Calculated properties

| crystal | space group | theory | remark | E<sub>f</sub> [eV per atom] | expt. |
|---|---|---|---|---|---|
| ZrMnPt<sub>2</sub> | P4/mmm, no. 123 | DFT (PBEsol) | - | -0.76 | - |
| BAlPSb | I212121 | r2SCAN meta-GGA | - | -0.01 | - |
| V<sub>2</sub>Sn<sub>3</sub>Se<sub>10</sub> | C2/m, no. 12 | rVV10 | - | -0.38 | - |
| rhombohedral perovskite LaCrO3 | - | r2SCAN+rVV10 | doubtful: it includes the strain energy of another functional's geometry | -3.28 | LaCrO3 (Pnma): formation enthalpy = -1536 kJ/mol (298.15 K, from solid-state cell emf measured at 875-1175 K) |
| Cu3IrZn8 | Pm-3m | PET-OMat-S (machine-learned potential) | - | 0.06 | - |
| In5PAs3Sb | Imm2 | HSE06 hybrid DFT | - | -0.31 | - |
| ZrTeF2 | Pmmn | SevenNet-0 (machine-learned potential) | - | -2.26 | - |
| Zr<sub>2</sub>MoAu | P4/mmm, no. 123 | HSE06 hybrid DFT | doubtful: it includes the strain energy of another functional's geometry | -0.35 | - |